Computed values

formula & symmetry & method & elastic constant C12 [GPa] & elastic constant C44 [GPa] & largest spin moment on one atom [μB] & Poisson's ratio (Hill average) & longitudinal speed of sound in a polycrystal [km/s] & transverse speed of sound in a polycrystal [km/s] & experiment \\
\hline
fcc cobalt & - & PBEsol & 191.1 & 165.8 & 1.731 & 0.287 & 6.508 & 3.558 & C12 = 160 GPa (298 K), C44 = 92 GPa (298 K), Poisson's ratio = 0.337 (β (fcc), 298 K); Co (cubic close-packed (fcc), nanocrystalline, Fm-3m): ordered moment = 1.8 μB (film, 21.6 nm, for Co, 300 K, SQUID magnetometry); Co (fcc + hcp): longitudinal speed of sound = 5.749 km/s (polycrystal, cast, mixed 33% fcc and 67% hcp), transverse speed of sound = 2.98 km/s (polycrystal, cast, mixed 33% fcc and 67% hcp) \\
bcc iron & No. 229 & r2SCAN & 156.4 & 103.4 & 2.806 & 0.332 & 5.881 & 2.949 & C12 = 134.7 GPa (α, single crystal), C44 = 116 GPa (α, 298 K), ordered moment = 2.18 μB (for Fe, spin moment, 3d plus 4s, neutron diffraction), Poisson's ratio = 0.29 (α, bcc), longitudinal speed of sound = 5.85 km/s (polycrystal, 293 K), transverse speed of sound = 3224 m/s (293 K) \\
Ni & Fm-3m & RPBE & 143.4 & 124.2 & 0.673 & 0.285 & 5.900 & 3.234 & C12 = 155 GPa (single crystal, mean of published measurements), C44 = 118 GPa (fcc, single crystal, 298 K), ordered moment = 0.6 μB (for Ni, reduced to saturation at 0 K), Poisson's ratio = 0.31 (293 K), longitudinal speed of sound = 6.04 km/s (polycrystal, 295 K), transverse speed of sound = 3080 m/s (fcc) \\